tetragonal ordered Sc0.5Ga0.5N (space group No. 123) (-2.4% strain applied along the [100] axis) was studied in WC, where its energy relative to the unstrained cell equals 7.842 meV/atom and its uniaxial stress, positive in tension equals -10.06 GPa.
In the lab, TiS2 (P-3m1) shows a = 3.408, c = 5.701 Å (CdI2 type) and a density of 3.27 g/cm³ (C6). TiS2 (space group P-3m1) was studied in PBE+D3(BJ), where its lattice constant a equals 3.357 Å, its lattice constant c equals 5.511 Å, its density equals 3.458 g/cm³, its mean distance to the nearest neighbour equals 2.408 Å, its shortest distance from Ti to its first shell of neighbours equals 2.408 Å and its longest distance from Ti to its first shell of neighbours equals 2.408 Å.
Within HSE06@PBE, Sb2Se2Te (space group R3m) (+2% biaxial strain in the (0001) plane, other dimensions held) is found to have a calculated smallest direct gap of 0.283 eV.
Within MACE-MPA-0 (machine-learned potential), rhombohedral HgPbSTe (space group No. 160) (remark: without LO-TO splitting) is found to have a highest zone-center phonon frequency of 153 cm-1.
Within GGA-PBE, tetragonal V2InAgO6 (space group No. 123) (8 GPa) is found to have a density of states within about 0.2 eV of the Fermi level of 0.388 states/eV per atom and a spin polarisation near the Fermi level of -5.14 %.
Within PBE+rVV10L+U, orthorhombic ordered NaCl0.6Br0.4 (space group No. 71) (constrained to the Ag5Cl3Br2 lattice) is found to have a hole mass (harmonic mean over directions) of 1.166 m_e.
Within MACE-MPA-0+D3(BJ) (machine-learned potential), orthorhombic AsTaO4 (space group No. 52) is found to have a formation energy of -2.31 eV/atom.
Within GGA-PBE, trigonal Au3RbSe2 (space group No. 164) (under uniaxial strain of +1.5% in the [0001] direction, other dimensions fixed) is found to have an energy relative to the unstrained cell of 0.146 meV/atom and a uniaxial stress, positive in tension of 0.133 GPa.
tetragonal ordered PbS0.5Se0.5 (space group No. 129) was studied in rVV10, where its lowest optical phonon at the zone centre (negative if imaginary) equals 16.42 cm⁻¹.
orthorhombic SnZnCdO4 (space group No. 74) was studied in LDA, where its volume equals 12.5 Å³/atom.
tetragonal PbHg2P2 (space group No. 115) was studied in LDA, where its bulk modulus equals 80 GPa.
Within optB88-vdW, trigonal ordered W0.5Mo0.5SeTe (space group No. 156) ((0001)-plane biaxial strain: +2%) is found to have a volume of 25.1 Å³/atom.
Experimentally, FeCO3 (R-3c) has a = 4.691, c = 15.369 Å (rhombohedral siderite I (calcite type), powder, 300 K, hexagonal setting, synchrotron X-ray diffraction) and a density of 3.85 g/cm³ (siderite, specific gravity of mineral). siderite (iron(II) carbonate) (space group No. 167) was studied in r²SCAN, where its lattice constant a equals 4.705 Å, its lattice constant c equals 15.00 Å, its density equals 4.015 g/cm³ and its mean distance to the nearest neighbour equals 1.459 Å.
Pb4C3Ge (space group R3m) was studied in r2SCAN+rVV10, where its density of states within about 0.2 eV of the Fermi level equals 0.207 states/eV per atom.
tetragonal Ni4PtCo2Fe (space group No. 99) was studied in GGA-PBEsol, where its density of states within about 0.2 eV of the Fermi level equals 0.995 states/eV per atom, its spin polarisation near the Fermi level equals -61.06 % and its largest spin moment on one atom equals 2.752 μB.
cubic GeHfO4 (space group No. 216) was studied in GGA-PBEsol, where its lattice constant a equals 8.450 Å, its density equals 3.470 g/cm³ and its mean distance to the nearest neighbour equals 1.769 Å.
monoclinic ordered Hf0.5Ti0.5NbN2 (space group No. 10) ((001)-plane biaxial strain: +1.5%) was studied in r²SCAN, where its density of states within about 0.2 eV of the Fermi level equals 0.398 states/eV per atom, its energy relative to the unstrained cell equals 6.778 meV/atom and its mean in-plane stress, positive in tension equals 6.853 GPa.
Measurements on unstrained SnS2 (CdI2 type, P-3m1) find a smallest direct gap of 2.88 eV (single crystal, forbidden direct transitions, optical absorption). cubic stannic sulfide (SnS2) (space group No. 227) (+1% strain applied along the [110] axis) was studied in HSEsol, where its calculated smallest direct gap equals 2.056 eV.
Cs2NaInCl6 (space group P4/mmm) (at 8 GPa) was studied in GGA-PBEsol (remark: doubtful), where its hole mass (harmonic mean over directions) equals 1.511 m_e.
As measured, Sn3N4 (γ, spinel, Fd-3m) has a density of 7.42 g/cm³. β-Sn3N4 (space group P63/m) was studied in r²SCAN, where its density equals 5.859 g/cm³, its mean distance to the nearest neighbour equals 2.032 Å, its lattice constant a equals 8.857 Å, its lattice constant c equals 3.439 Å and its shortest distance from Sn to another atom equals 2.028 Å.
Within LDA, an atomically thin sheet of ordered GaSe0.5S0.5 (remark: without LO-TO splitting) is found to have a highest zone-center phonon frequency of 346 cm-1.
Within HSEsol, monoclinic CrMo3N4 (space group No. 12) (5 GPa) is found to have a calculated band gap of 0.00 eV.
In experiments on Ni2Ge (Pnma), the formation enthalpy is -111 kJ/mol. Ni2Ge (space group Pnma) was studied in PET-OMat-S (machine-learned potential), where its formation energy equals -0.30 eV/atom.
Within PBE+D3(BJ), rhombohedral Ni3TeP3Cl3 (space group No. 146) (+1.6% strain applied along the [0001] axis) is found to have a volume of 19.8 Å³/atom.